| compound | space group | case | method | calculated smallest valence-to-conduction band gap at the same k-point [eV] | lab value |
|---|---|---|---|---|---|
| ordered Mg<sub>0.5</sub>Zn<sub>0.5</sub>Te | #156 | -1.2% (0001) biaxial strain | HSE06@PBE | 2.329 | - |
| GaB<sub>2</sub>N<sub>2</sub>P | #156 | 10 GPa | GW (G₀W₀@PBE) | 2.613 | - |
| MgZn2O3 | Cm | - | PBE0@PBE | 3.859 | MgZn2O3 (alloy, P63mc): band gap = 3.99 eV (film, optical transmission) |
| rhombohedral CsGeCl3 | R3m | +0.75% uniaxial strain along [1-100] | DFT (PBE) | 2.104 | - |
| BiSbSe<sub>3</sub> | - | ultrathin sheet, under an in-plane biaxial strain of +1% | HSE06 hybrid DFT | 1.457 | - |
| ordered MoSe<sub>1.25</sub>Te<sub>0.75</sub> | #6 | -1% (001) biaxial strain | HSE06 hybrid DFT | 1.304 | - |
| CsSnClIBr | #123 | +2.4% axial strain in the [100] direction | PBE0@PBE | 1.445 | - |
| ordered ZnIn<sub>0.5</sub>Al<sub>1.5</sub>O<sub>4</sub> | #8 | - | HSE06@PBE | 4.127 | - |
| GaS | #166 | -1% axial strain in the [1-100] direction | HSE06@PBE | 2.337 | GaS (3-layer polytype, R-3m): band gap = 2.55 eV (film, room-temperature photoluminescence) |
| cubic perovskite KMgF3 | Pm-3m | +3.6% biaxial strain in the (001) plane | GW (G₀W₀@PBE) | 10.97 | - |
| rutile (TiO<sub>2</sub>) | - | -3% (001) biaxial strain | DFT (PBEsol) | 1.856 | unstrained TiO2 (rutile, P42/mnm): smallest direct gap = 3.2 eV |
| ZnCl<sub>2</sub> | #166 | 0.5 GPa | GW (G₀W₀@PBEsol) | 6.338 | - |